Lu (space group P63/mmc) was studied in r²SCAN+rVV10, where its longitudinal speed of sound equals 3.13 km/s, its transverse speed of sound equals 1.92 km/s and its Debye temperature equals 206 K. Experiment gives Lu (P63/mmc) a longitudinal speed of sound of 2.765 km/s (293 K), a transverse speed of sound of 1.574 km/s (293 K) and a Debye temperature of 166 K (hcp, calorimetric).
tetragonal TiRh was studied in revPBE+D3, where its longitudinal speed of sound equals 5.82 km/s, its transverse speed of sound equals 2.66 km/s and its Debye temperature equals 369 K. In the lab, TiRh (phase not stated) shows a Debye temperature of 383 K (calorimetric).
Within DFT (r2SCAN), fcc Cu is found to have a longitudinal speed of sound of 5.11 km/s and a Debye temperature of 365 K. Measurements on it find a longitudinal speed of sound of 4600 m/s (293 K) and a Debye temperature of 320 K (approximate, rounded value).
Within vdW-DF2, alpha-Ti is found to have a longitudinal speed of sound of 6.08 km/s, a transverse speed of sound of 3.12 km/s and a Debye temperature of 397 K. Measurements on it find a longitudinal speed of sound of 6000 m/s (mean value), a transverse speed of sound of 3.125 km/s (polycrystal, 295 K) and a Debye temperature of 426 K (hexagonal, approximate).
B1 AgCl was studied in r²SCAN+D4, where its longitudinal speed of sound equals 3.38 km/s, its transverse speed of sound equals 1.23 km/s and its Debye temperature equals 146 K. Measurements on it find a longitudinal speed of sound of 3.114 km/s (rock salt, 295 K, Hill average of single-crystal elastic constants, ultrasonic pulse), a transverse speed of sound of 1.194 km/s (rock salt, 293 K, Hill average of single-crystal constants, ultrasonic pulse) and a Debye temperature of 183 K.
Within r²SCAN+D3, scheelite-type SrMoO4 (space group I41/a) is found to have a longitudinal speed of sound of 5.14 km/s, a transverse speed of sound of 2.79 km/s and a Debye temperature of 378 K. Measurements on SrMoO4 (I41/a) find a longitudinal speed of sound of 5.079 km/s (Hill average from single-crystal elastic constants, ultrasonic pulse), a transverse speed of sound of 2.712 km/s (Hill average from single-crystal elastic constants, ultrasonic pulse) and a Debye temperature of 373 K (calorimetric, relaxation calorimetry).
Within optB88-vdW, TiFe (space group Pm-3m) is found to have a longitudinal speed of sound of 6.94 km/s, a transverse speed of sound of 3.76 km/s and a Debye temperature of 530 K. Measurements on it find a Debye temperature of 529 K (CsCl type, Mossbauer lattice temperature from 78-295 K slope, bare Fe atom mass assumed, 57Fe Mossbauer recoil-free fraction).
Within r²SCAN+D4, chalcopyrite CdSnP₂ is found to have a longitudinal speed of sound of 4.76 km/s, a transverse speed of sound of 2.56 km/s and a Debye temperature of 287 K. Measurements on it find a Debye temperature of 264 K (chalcopyrite).